According to DD-RSH-CAM, Zr3SSe5 [P3m1] has a calculated widest gap near the Fermi level of 1.063 eV and a calculated gap between filled and empty levels of 1.063 eV.

At the AM05 level, HgAgPS4 [Pc] shows a calculated widest gap near the Fermi level of 1.518 eV and a calculated gap between filled and empty levels of 1.518 eV. As measured, HgAgPS4 (Pc) has a band gap of 2.63 eV (optical band gap).